Task: estimate the PBE result for the (100) alpha-Pt2Si surface (11.9 Å thick film).
Answer: mean distance to the nearest neighbour 2.462 Å, distance between the film's outermost nuclei 10.01 Å and shortest distance between two atoms 2.424 Å

Q: What does HSE06@PBE give for the (11-20) trigonal B2NP surface in P3m1, trigonal (4.3 Å thick film)?
A: The electron affinity is 4.87 eV.

Q: What does rSCAN give for monoclinic ordered Ge0.5Si0.5O2 in C2, monoclinic?
A: The mean electron effective mass is 0.61 electron masses.

Task: estimate the r2SCAN result for the (11-20) rhombohedral ordered Ga0.4Al0.6As0.8Sb0.2 surface in R3m, rhombohedral (8.1 Å thick film).
Answer: ionization potential 5.29 eV

Task: estimate the PBE result for the (010) surface of Cd2SnO4 in Pbam (5.0 Å film).
Answer: calculated band gap 0.91 eV

Q: What does r2SCAN give for a neutral Ga antisite on the Pd site (GaPd) in hexagonal LaPd2Ga3 in P6/mmm, hexagonal (supercell size: 36 atoms)?
A: The density of states within about 0.4 eV of the Fermi level is 0.356 states/eV per atom.

Measurements on bulk NbO (Pm-3m) find a band gap of 0 eV (a metal, no gap).
Q: What does PBEsol give for the (110) cubic NbO surface in Pm-3m, cubic (4.0 Å thick film)?
A: The calculated band gap is 0.00 eV.

Q: What does HSE06@PBE give for the (10-10) Fe2P-type BaCl2 surface (13.9 Å thick film)?
A: The electron affinity is 1.77 eV.

Task: estimate the r2SCAN+rVV10 result for hexagonal TaWTe4 in P-6m2, hexagonal.
Answer: density of states within about 0.4 eV of the Fermi level 0.410 states/eV per atom

Task: estimate the vdW-DF-cx result for SnCuO2 in P4mm.
Answer: density of states within about 0.2 eV of the Fermi level 0.464 states/eV per atom and mean Fermi velocity 3.317 10⁵ m/s

Task: estimate the r2SCAN result for the (010) monoclinic ordered Si0.5Sn0.5 surface in Cm, monoclinic (hydrogen-terminated film, 6.3 Å thick).
Answer: surface energy relative to the bulk and H2 molecules 0.233 J/m²

Q: What does PBEsol give for Hf substituting for Zr in ZrMoN2 in P3m1 (1 in 9) (remark: doubtful)?
A: The substitution energy is 0.06 eV.

Q: What does LAK give for a neutral Mg antisite on the Li site (MgLi) (site 1 of 5) in orthorhombic ordered Li2MgSi0.5Sn0.5 in Cmm2, orthorhombic (pure-element reservoirs, 32-atom supercell) (remark: doubtful: it includes the strain energy of another functional's geometry)?
A: The formation energy is 1.02 eV.

Task: estimate the MACE-MPA-0 (machine-learned potential) result for hexagonal YSc3B8 in P6/mmm, hexagonal.
Answer: elastic constant C44 152.6 GPa, highest zone-centre vibration of the computed cell 757.6 cm⁻¹, energy of mixing from ScB2 and YB2 in the P6/mmm structure 26.30 meV/atom, Poisson's ratio (Hill average) 0.187, longitudinal speed of sound in a polycrystal 10.25 km/s and transverse speed of sound in a polycrystal 6.359 km/s

Q: What does LDA give for an isolated sheet of Janus SnSSe (thickness 1 layer) (remark: doubtful)?
A: The electron affinity is 5.70 eV.

Q: What does MACE-MPA-0 (machine-learned potential) give for Pb on the As site (PbAs) (site 1 of 2) in rhombohedral Cu6As2P3Br3 in R3, rhombohedral (1 of 4 replaced)?
A: The substitution energy is -0.40 eV.

Task: estimate the LDA result for the (110) rock salt PbSe surface (19.8 Å thick film).
Answer: ionization potential 4.79 eV

Q: What does PBE+D3(BJ) give for a neutral missing Se atom (VSe) (site 1 of 6) in monoclinic ordered HfS0.25Se1.5Te0.25 in Pm, monoclinic (supercell size: 24 atoms) (remark: doubtful: the moment doesn't fit the electron count, so bands are partly filled on this k-mesh)?
A: The net spin moment of the cell is 1.425 μB and the largest spin moment on one atom is 0.229 μB.

Q: What does PBEsol give for Sb on the Ru site (SbRu) in rutile RuO2 (1 of 8 replaced)?
A: The density of states within about 0.4 eV of the Fermi level is 0.606 states/eV per atom.

Task: estimate the PBEsol result for the (010) surface of MoGe2 in Pnma (3.5 Å film) (remark: doubtful: it includes the strain energy of another functional's geometry).
Answer: surface energy 1.91 J/m²

Task: estimate the r2SCAN result for monoclinic Pb6S5Se in C2/m, monoclinic (remark: doubtful: it includes the strain energy of another functional's geometry).
Answer: formation energy -0.68 eV per atom

Q: What does PBEsol give for the (010) monoclinic ordered In0.6Al0.2Ga0.2P surface in Cm, monoclinic (8.1 Å thick film)?
A: The surface energy is 0.76 J/m².

Q: What does PBEsol give for As substituting for Te (site 5 of 6) in MgZnTe2 in P3m1 (5.56% As) (remark: doubtful)?
A: The net spin moment of the cell is 0.470 μB and the largest spin moment on one atom is 0.090 μB.

Task: estimate the PBEsol result for a (010) slab of arsenopyrite (FeAsS) (5.6 Å thick film) (remark: doubtful).
Answer: electron affinity 4.75 eV

Task: estimate the PBE result for Se on the Cl site (SeCl) in cubic ordered KI0.75Cl0.25 in Pm-3m, cubic (1 of 4 replaced).
Answer: net spin moment of the cell 1 μB and largest spin moment on one atom 0.490 μB

Task: estimate the PBEsol result for the (100) surface of PdNiSi2 in Pmn21 (6.8 Å film).
Answer: density of states within about 0.2 eV of the Fermi level 0.426 states/eV per atom

Task: estimate the PBEsol result for P substituting for B in AlB2-type VB2 in P6/mmm (1 in 16).
Answer: density of states within about 0.4 eV of the Fermi level 0.460 states/eV per atom

Task: estimate the HSE06@PBE result for the (11-20) rhombohedral KYS2 surface in R-3m, rhombohedral (8.1 Å thick film).
Answer: electron affinity 1.72 eV

Q: What does LDA give for a neutral Ga antisite on the In site (GaIn) (site 3 of 3) in trigonal ordered In0.5Ga0.5Se in P3m1, trigonal (pure-element reservoirs, 36-atom supercell) (remark: doubtful: it includes the strain energy of another functional's geometry)?
A: The formation energy is -0.14 eV.

Q: What does PBEsol give for the (101) surface of NiIn2 in I4/mcm (4.2 Å film) (remark: doubtful: it includes the strain energy of another functional's geometry)?
A: The surface energy is 1.06 J/m².

Task: estimate the r2SCAN result for hexagonal W4Mo3N7 in P-6m2, hexagonal.
Answer: lattice constant a 2.862 Å and lattice constant c 20.17 Å

Task: estimate the revPBE result for the (100) monoclinic IrCoGeSi surface in P2_1, monoclinic (18.8 Å thick film).
Answer: work function 4.54 eV